Simulation summary

We ran r²SCAN+SOC on the (11-20) surface of MgLaCu2Ga2 in P-3m1 (8.5 Å film) (remark: doubtful: it includes the strain energy of another functional's geometry) and found that its surface energy per unit area is 1.20 J m-2.
We ran GGA-PBEsol on substitutional sodium on the strontium site (NaSr) in Ruddlesden-Popper Sr2TiO4 in I4/mmm, #139 (1 out of 10) (remark: doubtful: the moment doesn't fit the electron count, so bands are partly filled on this k-mesh) and found that its net μ_spin per cell is 0.703 μB and its max. atomic spin moment ms is 0.065 μB.
When VNi3 in Pmmn, #59 is calculated with GGA-PBEsol, the D(E) averaged from about 0.2 eV below to about 0.2 eV above EF is 0.833 states/eV per atom, the G_VRH is 96.12 GPa, the VRH-averaged elastic modulus E is 254.7 GPa, the Poisson's ratio (Voigt–Reuss–Hill average) is 0.325, the polycrystalline longitudinal sound velocity is 6.507 km/s and the vt (polycrystal) is 3.314 km/s.
When substitutional carbon on the sulfur site (CS) (site 4 of 5) in ZnS in Cm, #8 (1 out of 20) is calculated with PBEsol+SOC (remark: doubtful: the moment doesn't fit the electron count, so bands are partly filled on this k-mesh), the net μ_spin per cell is 1.781 μB, the max. atomic spin moment ms is 0.459 μB and the largest magnitude of the atomic orbital moment μL is 0.004 μB.
When Li6Be3Si2Ge in Imm2, #44 is calculated with WC (remark: doubtful: the gap is so narrow that the bands may be inverted), the electron effective mass m* is 0.43 m_0.
When Fe2GeO5(001) surface in Cmcm, #63 (14.2-Å-thick slab) is calculated with HSE12 (remark: doubtful: this k-mesh is coarse for a metal), the electron affinity (EA) is 5.86 eV.
We ran GGA-PBEsol on Ti4Mo3 in R-3m, #166 and found that its ΔHf is -0.06 eV per atom.
When a (11-20)-oriented film of BaAg2Al (film thickness ~11 Å, plane indexed on the ordered lattice, Cu replacing the outermost Ag atoms) is calculated with GGA-PBEsol, the vacuum work function is 3.21 eV.
When YbPd2Pt in P4/mmm, #123 is calculated with LDA (VWN) (remark: doubtful: it includes the strain energy of another functional's geometry), the mixing energy relative to YbPt3 and YbPd3 in the Pm-3m structure is -7.098 meV per atom.
We ran r²SCAN on Ba3In2Ge4 in C2/m and found that its D(E) averaged from about 0.4 eV below to about 0.4 eV above EF is 0.169 states/eV per atom.
We ran TM on the (100) surface of BaPdP in I41md (4.4 Å film) (remark: doubtful) and found that its D(E) averaged from about 0.2 eV below to about 0.2 eV above EF is 0.501 states/eV per atom.
We ran r²SCAN-L on a neutral arsenic-site vacancy (VAs) (next to 6 Rh and 3 Ti) in TiRhAs in P31m, #157 (27-atom host supercell) and found that its D(E) averaged from about 0.4 eV below to about 0.4 eV above EF is 0.776 states/eV per atom.
When substitutional gold on the silver site (AuAg) in EuAg4In8 in C2/m, #12 (1 out of 8) is calculated with HSE06, the D(E) averaged from about 0.4 eV below to about 0.4 eV above EF is 0.304 states/eV per atom, the spin polarization around the Fermi energy is 0.48 %, the net μ_spin per cell is 14.12 μB and the max. atomic spin moment ms is 7.029 μB.
In the lab, undoped CdSiP2 (I-42d) shows a band gap of 2.2 eV. We ran r²SCAN on substitutional iron on the cadmium site (FeCd) in CdSiP2 in I-42d, #122 (1 out of 10) and found that its calculated largest energy gap near the Fermi level is 0.770 eV and its calculated energy gap between occupied and unoccupied states is 0.770 eV.
We ran r²SCAN+rVV10 on Sr2ZnGa4Al3 in P-4m2, #115 and found that its D(E) averaged from about 0.4 eV below to about 0.4 eV above EF is 0.225 states/eV per atom.
We ran r²SCAN on LaCuRhGe2(100) surface in I-4m2, #119 (6.3-Å-thick slab) and found that its D(E) averaged from about 0.2 eV below to about 0.2 eV above EF is 0.533 states/eV per atom.
We ran GGA-PBEsol on a neutral In vacancy (next to 6 Ag and 6 In) in Au3Ag7In2 in P3m1 (48-atom cell, from the pure elements) (remark: doubtful) and found that its formation energy is -0.09 eV.
When Ga substituting for Al (7-fold site) in SrY2Ag2Al7 in R-3m (1 in 28) is calculated with r²SCAN, the D(E) averaged from about 0.4 eV below to about 0.4 eV above EF is 0.366 states/eV per atom.
We ran PBEsol+DMFT on K substituting for Rb in RbMgCrF6 in P312 (25% K) and found that its largest long-lived d-shell local moment in the paramagnetic state is 2.931 μB and its largest instantaneous d-shell moment m_inst is 3.012 μB.
We ran r²SCAN on substitutional tin on the antimony site (SnSb) in FrPbSb in C2/m, #12 (1 out of 12) and found that its cell parameter a is 14.62 Å, its b is 4.659 Å, its unit-cell parameter c is 9.230 Å, its mean dopant–neighbour distance over the 3 closest atoms is 3.029 Å and its volume change per atom is -0.127 %.
We ran EAM (force field) on ZrFePd4 in F-43m, #216 and found that its G_VRH is 60.39 GPa, its VRH-averaged elastic modulus E is 165.0 GPa, its C11 is 274.8 GPa, its C12 is 171.6 GPa, its C44 is 67.07 GPa and its highest zone-center phonon frequency of the computed cell is 334.6 cm⁻¹.
When Hf2Zr2SiC2 in Cmcm, #63 is calculated with PET-MAD-S 1.6 (machine-learned potential), the volume per atom is 15.7 Å^3/atom.
When CoNiZn2(110) surface in Fm-3m, #225 (4.0-Å-thick slab) is calculated with GGA-PBEsol, the mean nearest-neighbour distance is 2.440 Å, the slab thickness between the outermost nuclei is 2.605 Å and the shortest nearest-neighbor distance is 2.439 Å.
When La3CoGa3Ge2 in P31m, #157 is calculated with r²SCAN, the cell parameter a is 7.285 Å and the unit-cell parameter c is 4.332 Å.
We ran GGA-PBEsol on substitutional molybdenum on the platinum site (MoPt) in cooperite (PtS) (12.5% Mo doping) (remark: doubtful: the moment doesn't fit the electron count, so bands are partly filled on this k-mesh) and found that its net μ_spin per cell is 3.536 μB and its max. atomic spin moment ms is 2.081 μB.
We ran r²SCAN on LaRh2B2N(100) surface in I4/mmm, #139 (7.7-Å-thick slab) and found that its mean nearest-neighbour distance is 1.884 Å, its slab thickness between the outermost nuclei is 5.750 Å and its shortest nearest-neighbor distance is 1.406 Å.
We ran rMS-RPBEl on Re substituting for Ga in alpha-Ga2O3 in R-3c (1 in 16) (remark: doubtful: differences from other cells or methods may come from unequal k-meshes, smearings or other settings) and found that its max. atomic spin moment ms is 1.798 μB.
When CuIn2AsTe2(100) surface in I-4m2, #119 (8.7-Å-thick slab) is calculated with HSE12, the calculated smallest direct gap is 1.109 eV.
We ran GGA-PBEsol on TiMo6 in Fmmm, #69 and found that its volume per atom is 15.3 Å^3/atom.
We ran OFR2 on Sc5Co in P-1, #2 and found that its calculated band gap Eg is 0.00 eV.
When ordered CaPb2Te0.5Se1.5S in Pmm2, #25 is calculated with HSE06, the D_calc is 6.498 g/cm^3, the mean nearest-neighbour distance is 2.969 Å, the cell parameter a is 4.285 Å, the b is 6.153 Å, the unit-cell parameter c is 12.96 Å and the average distance from Te to its 6 nearest neighbors is 3.165 Å.
We ran r²SCAN+D3(BJ) on substitutional silicon on the aluminum site (SiAl) (site 1 of 2) in Ta2Ru5Al3 in P-1, #2 (1 out of 9) and found that its D(E) averaged from about 0.4 eV below to about 0.4 eV above EF is 0.314 states/eV per atom.